formula & space group & case & functional & remark & ionization potential (IP) [eV] & experiment \\
\hline
Cs2Au2Br3Cl3 & Fmm2 & (110) surface, 8.0 Å film & HSE06@PBE & doubtful: the k-mesh, or the interpolation on it, may be too coarse & 7.40 & - \\
MgZnS2 & R3m, No. 160 & (11-20) surface, 7.8 Å thick film & DFT (PBE) & - & 6.24 & - \\
NaLiAl2O4 & C2/m, No. 12 & (010) surface, 7.1 Å thick film & DFT (PBEsol) & - & 5.31 & - \\
Pb6S3SeTe2 & C2/m, No. 12 & (100) surface, 13.2 Å thick film & DFT (r2SCAN) & - & 4.85 & - \\
SbVC2 & R3m, No. 160 & sheet, 3 layers thick & PBE+D3(BJ) & doubtful & 5.61 & - \\
matlockite (PbFCl) & - & (100) surface, 6.1 Å thick film & DFT (LDA) & - & 6.46 & - \\
rutile (TiO2) & - & (001) surface, 5.9 Å thick film & DFT (r2SCAN) & - & 7.15 & ionisation energy 7.57 eV (single crystal, (001) face, UPS work function plus XPS valence-band edge) \\
antifluorite K2PtCl6 & Fm-3m, No. 225 & (110) surface, 6.9 Å thick film & BLYP & - & 6.54 & - \\
CdI2-type HfS2 & - & sheet, 5 layers thick & DFT (PBEsol) & - & 6.24 & - \\
beta-GaS & P63/mmc & sheet, 1 layer & DFT (LDA) & - & 6.24 & GaS (P63/mmc): ionisation energy 6.5 eV (ultraviolet photoemission in ultrahigh vacuum) \\
Al6P4SbAs & Cm, No. 8 & (010) surface, 17.9 Å thick film & DFT (PBE) & - & 4.97 & - \\
MgSn3O4 & Amm2, No. 38 & sheet, layer number N = 1 & HSE06@PBE & doubtful & 5.99 & - \\
GaAlAs2 & Cm, No. 8 & (010) surface, 10.1 Å thick film & HSE06@PBE & - & 5.51 & - \\
GeSiO4 & Cmmm, No. 65 & (100) surface, 12.3 Å thick film & PBEsol+D3(BJ) & - & 7.99 & - \\
InF3 & R-3c, No. 167 & (11-20) surface, 13.5 Å thick film & DFT (LDA) & - & 9.72 & - \\
AlN & - & (10-10) surface, 8.1 Å thick film & DFT (LDA) & - & 5.92 & AlN (P63mc): ionisation energy 9.5 eV (air-exposed epitaxial film, unchanged after sputter and anneal, synchrotron ARUPS) \\
w-BN & P6_3mc, No. 186 & (11-20) surface, 5.1 Å thick film & DFT (PBE) & - & 6.56 & - \\
BiSbSTe2 & R3m, No. 160 & sheet, layer number N = 1 & HSE06@PBE & doubtful & 5.30 & - \\
HfNCl & Pmmn & sheet, 2 layers & PBE0@PBE & - & 7.20 & - \\
corundum-type Ga2O3 & - & (0001) surface, 6.8 Å thick film & PBE+D3(BJ) & - & 7.05 & - \\
CdTe & - & (110) surface, 7.0 Å thick film & revPBE+D3(BJ) & - & 5.20 & ionisation energy 5.8 eV ((110) face) \\
AlIn4GaTe3Se3 & - & sheet & revPBE & doubtful & 5.12 & - \\
ScSbSe2Te & R3m & sheet, 1 layer & PBE+D3(BJ) & doubtful & 4.61 & - \\
kawazulite (Bi2Te2Se) & - & sheet, 3 layers thick & PBE+D3 & - & 5.13 & - \\